First-principles data

With r2SCAN+D3(BJ), we obtain for cubic perovskite KZnF3 in Pm-3m a mean atomic volume of 13 Å3/atom. In the lab, KZnF3 (Pm-3m) shows a volume of 13.29 Å³/atom (diffraction). With DFT-LDA, we obtain for a neutral chlorine vacancy in K₃ClI₂ in C2/m (+2.4% biaxial strain in the (11-20) plane of the ordered structure, 24-atom supercell) a net magnetic moment of the simulation cell (spin only) of 0.926 Bohr magnetons and a maximum local spin moment of 0.180 Bohr magnetons. With PET-OMat-S (machine-learned potential), we obtain for Al2CO in P-6m2 a mean atomic volume of 11 Å3/atom. Calculations on a (100)-oriented slab of IrSi (~8 Å thick, outermost Si replaced by Al) with DFT (r2SCAN) yield a density of states within about 0.2 eV of the Fermi energy of 0.574 states/eV per atom. Calculations on a (110) slab of HfTiGe₂Si₂ in F222 (4.3 Å thin film) with DFT (PBEsol) yield a mean nearest-neighbor separation of 2.444 Å, a slab thickness between the outermost nuclei of 2.871 Å and a minimum distance between any two atoms of 2.398 Å. With RPBE+D3, we obtain for a 2D form of Sn₂SSe₃ in P-3m1 (N = 2 layers) an electron affinity (EA) of 5.2 eV. With DFT (PBE), we obtain for Li₂CuMo₂O₈ in P-1 a mean atomic volume of 11 Å3/atom. With PET-OMAD-S (machine-learned potential), we obtain for Zr3CN in R3c a mean atomic volume of 15 Å3/atom. With r2SCAN+rVV10, we obtain for AlInS₃ in R3c a polycrystalline P-wave velocity of 6.053 km/s, a transverse acoustic velocity vT in polycrystalline form of 3.210 km/s and a Debye temperature derived from elastic moduli of 397.8 K. With MACE-MPA-0 (machine-learned potential), we obtain for the (110) surface of α-SnS in Pnma (9.5 Å film) an E_surf of 0.4 J/m^2. Calculations on Cu4BiAs2PS4 in Pm with DFT (PBEsol) yield a mean nearest-neighbour (NN) distance of arsenic for a coordination number of 2 of 2.356 Å and a mean nearest-neighbour (NN) distance of phosphorus for a coordination number of 2 of 2.180 Å. With r2SCAN+rVV10, we obtain for a 2D form of 10H-PbI₂ (N = 2 layers) an IP of 6.6 eV. With DFT (r2SCAN), we obtain for Cl substituting for S (site 1 of 4) in Mo3ReS8 in Pmm2 (12.5% Cl) a density of states within about 0.4 eV of the Fermi energy of 0.419 states/eV per atom. With PET-MAD-S 1.6 (machine-learned potential), we obtain for a substitutional zirconium atom in bcc Ta (1 out of 32) an energy of substitution of 0.4 eV. With PET-OMat-S (machine-learned potential), we obtain for WMoN2 in P63/mmc a lowest optical phonon frequency at Γ (imaginary shown as negative) of 96.80 1/cm. With DFT (PBEsol), we obtain for phosphorus-site lead (site 1 of 2) in a sheet of AgP₂BiS₆ (1 out of 6) (remark: doubtful) a vacuum work function of 6.0 eV.